- InGaPAs (R3m): PET-MAD-S 1.6 (machine-learned potential) volume per atom 24.3 Å^3/atom
- Pd4SiGe (P-6m2): PBEsol volume per atom 14.3 Å^3/atom
- ordered Cs0.5Na0.5H (R-3m): PBE (remark: doubtful) direction-averaged hole mass mh (harmonic mean) 0.801 mₑ
- CoNiSi2Bi2 (R3m): PBE E_form 0.18 eV/atom
- Bi5SbSe2Te7 (P3m1), +1% (0001) biaxial strain: GFN1-xTB (tight binding) strain energy per atom 1.025 meV per atom, mean in-plane normal stress in the tension-positive convention 0.566 GPa
- HfZr2Ti2N5 (R-3m), +2% [0001] uniaxial strain, lateral dimensions fixed: RPBE average DOS within approximately ±0.2 eV of the Fermi level 0.364 states/eV per atom
- Cu2InAlO4 (P2/m), -0.8% (001) biaxial strain: HSE06 theoretical electronic band gap 2.38 eV
- L12 ScAl3, under 8 GPa pressure: PBEsol average DOS within approximately ±0.2 eV of the Fermi level 0.295 states/eV per atom, mean magnitude of the group velocity on the Fermi surface 7.755 10⁵ m/s
- ScNbO4 (P2_1): PBEsol theoretical Eg (direct) 2.717 eV [lab value: ScNbO4 (monoclinic wolframite-type, P2/c): band gap 4.8 eV (powder, UV-vis diffuse reflectance)]
- Sc4AlN5 (C2/m): PBEsol E_form -1.86 eV/atom
- Eu2Pd7P4 (Pmn2_1): PBE+U E_form -0.78 eV/atom
- Au4InP (F-43m): MACE-MPA-0 (machine-learned potential) volume per atom 20.1 Å^3/atom